DFT results

According to PET-OMat-S (machine-learned potential), GaLu<sub>5</sub>Y<sub>2</sub>N<sub>8</sub> [P4/mmm] (remark: without LO-TO splitting) has a maximum zone-center phonon frequency (no LO-TO splitting) of 564 cm-1. According to DFT-PBE, BeK<sub>4</sub>P<sub>2</sub> [R-3m] (remark: without LO-TO splitting) has a maximum zone-center phonon frequency (no LO-TO splitting) of 844 cm-1. According to PET-OMat-S (machine-learned potential), iron triantimonide [Im-3] (remark: without LO-TO splitting) has a maximum zone-center phonon frequency (no LO-TO splitting) of 251 cm-1. According to DFT (LDA), sulvanite copper niobium sulfide (remark: without LO-TO splitting) has a maximum zone-center phonon frequency (no LO-TO splitting) of 442 cm-1. Measurements on it find a highest zone-centre phonon of 440 cm⁻¹ (infrared reflectivity).